First-principles data

According to r²SCAN, the Zr-In-Al compound Zr₃In₂Al (P4/mmm) has an intrinsic resistivity at 300 K of 19.0 micro-ohm cm.

According to PBEsol, W₅VN₆ (tungsten vanadium nitride) (P6̄m2) has an intrinsic resistivity at 300 K of 34.2 micro-ohm cm.

According to PBEsol, D019 Ir₃Mo has an intrinsic resistivity at 300 K of 13.6 micro-ohm cm.

According to PBEsol, the Ta-Nb-Pt compound TaNbPt (Fmmm) (lattice fixed to that of TaNbCo) has an intrinsic resistivity at 300 K of 45.7 micro-ohm cm.

According to PBEsol, the Ti-Cu-Ga compound TiCu₂Ga (Fm3̄m) (lattice fixed to that of TiCu₂Al) has an intrinsic resistivity at 300 K of 19.9 micro-ohm cm.

At the PBEsol level, the Au-Cu-In compound Au₂Cu₂In (C2/m) shows an intrinsic resistivity at 300 K of 7.1 micro-ohm cm.

According to PBEsol, the Ta-Ru-Al compound TaRu₂Al₃ (P4mm) has an intrinsic resistivity at 300 K of 46.6 micro-ohm cm.

At the r²SCAN level, Ba2SnGe (Amm2) (remark: doubtful) shows an intrinsic resistivity at 300 K of 71.1 micro-ohm cm.

According to PBEsol, the Sc-Ru-Ga compound ScRu₂Ga (Fm3̄m) (lattice fixed to that of ScCu₂Ga) has an intrinsic resistivity at 300 K of 30.0 micro-ohm cm.

According to PBEsol, the Ca-Pt-Al compound CaPtAl₂ (R3m) (lattice fixed to that of BaPtAl₂) has an intrinsic resistivity at 300 K of 22.9 micro-ohm cm.

According to r²SCAN, ZnZr₃N₄ (zinc zirconium nitride) (I4/mmm) (lattice fixed to that of MgZr₃N₄) has an intrinsic resistivity at 300 K of 32.2 micro-ohm cm.

At the r²SCAN level, CaZnGeH (P4/nmm) (on the lattice of CaNiGeH) shows an intrinsic resistivity at 300 K of 16.9 micro-ohm cm.

According to r²SCAN, the Zr-Ni-Zn-Al compound ZrNiZnAl (P3̄m1) has an intrinsic resistivity at 300 K of 58.6 micro-ohm cm.

According to PBEsol, the Ni-Au compound NiAu₃ (P4/mmm) has an intrinsic resistivity at 300 K of 3.2 micro-ohm cm.

According to PBEsol, ZrTa₂NbB₄ (zirconium tantalum niobium boride) (Pmm2) has an intrinsic resistivity at 300 K of 15.2 micro-ohm cm.

According to PBEsol, the Ta-V-Ru compound TaV₂Ru (F4̄3m) has an intrinsic resistivity at 300 K of 9.0 micro-ohm cm.

At the PBEsol level, the Al-Zn compound AlZn (I4₁/amd) shows an intrinsic resistivity at 300 K of 3.7 micro-ohm cm.

At the PBEsol level, TaV2Ge6 (C222) (on the lattice of TaNb2Ge6) shows an intrinsic resistivity at 300 K of 82.5 micro-ohm cm.

At the PBEsol level, the V-Ag-Zn compound VAgZn₂ (P4/mmm) (lattice fixed to that of VAgAl₂) shows an intrinsic resistivity at 300 K of 24.7 micro-ohm cm.

According to PBEsol, the Nb-Cu compound NbCu₂ (I4/mmm) has an intrinsic resistivity at 300 K of 15.6 micro-ohm cm.

According to r²SCAN, La₄SSe₃ (Pm3̄m) (lattice fixed to that of Y₄Se₃S) has an intrinsic resistivity at 300 K of 12.6 micro-ohm cm.

According to PBEsol, the Hf-Ru-Cu compound HfRuCu₄ (F4̄3m) has an intrinsic resistivity at 300 K of 66.4 micro-ohm cm.

At the PBEsol level, PdSb2 (Pnnm) shows an intrinsic resistivity at 300 K of 17.9 micro-ohm cm. In the lab, PdSb2 (pyrite-type cubic, Pa-3) shows a resistivity of 75.9 μΩ cm (single crystal, 300 K, four-probe resistivity).

At the r²SCAN level, ScMoSnN (scandium molybdenum tin nitride) (P6₃mc) shows an intrinsic resistivity at 300 K of 36.6 micro-ohm cm.